As measured, CoSi2 (Fm-3m) has a work function of 4.4 eV (approximate mid-value of reported values). We ran DFT (PBE) on the CaF2-type CoSi$_{2}$(110) surface (5.6 Å thick) and found that its work function is 4.88 eV.
We ran DFT (PBEsol) on the rhombohedral BeZn$_{3}$S$_{3}$Se(11$\bar{2}$0) surface in R3m (9.4 Å thick) and found that its ionization potential is 5.90 eV.
We ran DFT (PBE) on the monoclinic W$_{2}$MoGeSi$_{5}$(010) surface in Cm (9.1 Å thick) and found that its calculated band gap is 0.00 eV.
In experiments on FeB (Pnma), the saturation moment per atom is 0.56 μB (extrapolated to 0 K). We ran LDA (VWN) on orthorhombic FeB in Pnma and found that its total magnetic moment per atom is 0.54 μB/atom.
We ran rVV10 on the tetragonal TaSiAs(100) surface in P4/nmm (3.5 Å thick) and found that its DOS within ~0.2 eV of E$_{F}$ is 0.532 states/eV per atom.
When tetragonal FeSe in P4/nmm is calculated with DFT (PBE) (remark: doubtful), the DOS within ~0.2 eV of E$_{F}$ is 0.757 states/eV per atom and the average Fermi velocity is 2.450 10⁵ m/s.
When neutral Ge$_\text{Si}$ (next to 1 Ge, 6 Pt and 1 Si) in monoclinic ordered PtGe$_{0.375}$Si$_{0.625}$ in Cm (32-atom supercell, referenced to the pure elements) is calculated with DFT (r2SCAN), the formation enthalpy is 0.39 eV.
When bulk CdCl2 (R-3m) is measured, the band gap is 6.4 eV (single crystal, near-normal-incidence reflectance). When a sheet of CdCl2 in R-3m (4 layers) is calculated with PBEsol+D3, the calculated minimum vertical band gap is 3.564 eV.
When the orthorhombic InAl$_{2}$P$_{3}$(100) surface in Imm2 (4.0 Å thick) is calculated with PET-MAD-S 1.6 (machine-learned potential), the surface energy per unit area is 0.72 J m⁻².
When the (110) surface of Sc2GaAlN4 in P4/mmm (4.3 Å film) is calculated with DFT (PBEsol), the electron affinity χ is 3.26 eV.
We ran DFT (PBE) on a sheet of Ge4H (with Br for the outermost H) and found that its ionization potential is 5.36 eV.
When neutral V$_\text{Mg}$ (6-fold site) in monoclinic Mg$_{2}$TiSiO$_{6}$ in Cm (30 atoms/cell) is calculated with mBJ, the net spin magnetization integrated over the cell is 2 μB and the largest atomic spin magnetic moment is 0.658 μB.
When Sn (Fd-3m) is measured, a = 6.489 Å (gray, 298 K) and the density is 5765 kg/m³ (α-Sn, 274 K). We ran DFT (PBE) on α-Sn in Fd-3m and found that its cell length a is 6.660 Å, its mass density is 5.339 g/cc, its mean distance to the closest neighbouring atom is 2.884 Å and its shortest distance between non-H atoms is 2.884 Å.
We ran DFT (PBE) on the hexagonal CoCu(11$\bar{2}$0) surface in P$\bar{6}$m2 (7.5 Å thick) and found that its work function is 4.41 eV.
We ran DFT (r2SCAN) on Ag$_\text{Cu}$ in fcc Cu (1 out of 27) and found that its DOS within ~0.4 eV of E$_{F}$ is 0.286 states/eV per atom.
When neutral V$_\text{S}$ in a sheet of ZrSnS$_{2}$Se$_{2}$ (36 atoms/cell) is calculated with DFT (PBE), the work function is 5.45 eV.
We ran PET-OMat-S (machine-learned potential) on the (11-20) surface of w-BN in P63mc (7.7 Å film) and found that its surface energy per unit area is 2.26 J m⁻².
When trigonal HfSnSSe$_{3}$ in P3m1 is calculated with r²SCAN+rVV10, the calculated maximum gap around the Fermi energy is 0.774 eV and the calculated occupied-unoccupied gap is 0.774 eV.
When Ga$_\text{Pt}$ (11-fold site) in orthorhombic NbPt$_{2}$Al$_{3}$ in Pmc2$_{1}$ (1 out of 8) is calculated with DFT (PBE), the substitutional energy is 0.82 eV.
We ran hybrid DFT (HSE06) on rhombohedral ScBi$_{2}$FeO$_{6}$ in R3 (remark: not the ground state) and found that its calculated band gap is 3.33 eV.
We ran DFT (PBE) on the L12 Fe$_{3}$Ga(111) surface (8.4 Å thick) and found that its mean distance to the closest neighbouring atom is 2.529 Å, its slab thickness between the outermost nuclei is 6.849 Å and its shortest interatomic distance d$_{min}$ is 2.508 Å.
When the CuPt-ordered InAs$_{0.5}$Sb$_{0.5}$(11$\bar{2}$0) surface in R3m (8.9 Å thick) is calculated with DFT (PBEsol), the electron affinity χ is 4.02 eV.
When neutral V$_\text{Hf}$ in monoclinic ordered Hf$_{0.5}$Ti$_{0.5}$O$_{2}$ in C2/m (36 atoms/cell) is calculated with DFT (PBEsol), the mean outward relaxation of the nearest neighbours around the defect is 0.262 Å and the max. displacement of host atoms is 1.372 Å.
When the trigonal SnO$_{2}$(0001) surface in P3$_{2}$21 (8.3 Å thick) is calculated with DFT (PBEsol), the surface energy per unit area is 0.52 J m⁻².
We ran DFT (PBEsol) on the (010) surface of Ga3AlP2As2 in Cm (3.9 Å film) and found that its surface energy per unit area is 0.64 J m⁻².
When the orthorhombic ordered Ge$_{0.5}$Si$_{0.5}$O$_{2}$(010) surface in Cmmm (15.3 Å thick) is calculated with HSE06@PBE, the calculated minimum vertical band gap is 4.067 eV.
When the 2H-AlN(10$\bar{1}$0) surface (8.1 Å thick) is calculated with MS2 (remark: doubtful: it includes the strain energy of another functional's geometry), the surface energy per unit area is 2.28 J m⁻².
We ran SevenNet-l3i5 (machine-learned potential) on cubic ordered Mg$_{0.25}$Zn$_{0.75}$O in Pm$\bar{3}$m and found that its largest normal-mode wavenumber at the simulation cell's Brillouin-zone center is 438.7 cm^-1 and its ΔE$_{mix}$ vs. Fm$\bar{3}$m MgO and Fm$\bar{3}$m ZnO is -1.254 meV/atom.
We ran DFT (PBEsol) on Bi$_\text{Sn}$ (site 1 of 2) in rhombohedral ordered Cd$_{0.5}$Zn$_{0.5}$SnO$_{3}$ in R3 (1 out of 8) and found that its net spin magnetization integrated over the cell is 0.925 μB and its largest atomic spin magnetic moment is 0.144 μB.
Measurements on Ti (Im-3m) find a volume of 17.68 Å³/atom (298 K, diffraction). We ran DFT (LDA) on beta-Ti and found that its mean atomic volume is 15.9 Å3/atom.
We ran DFT (r2SCAN) on Zn$_\text{Sn}$ (12-fold site) in Remeika phase La$_{3}$Co$_{4}$Sn$_{13}$ (1 out of 26) and found that its substitutional energy is 0.10 eV.
We ran PBE+D3 on a (111) film of CaCl2 (about 8 Å thick, with F for the outermost Cl) and found that its ionization potential is 6.26 eV.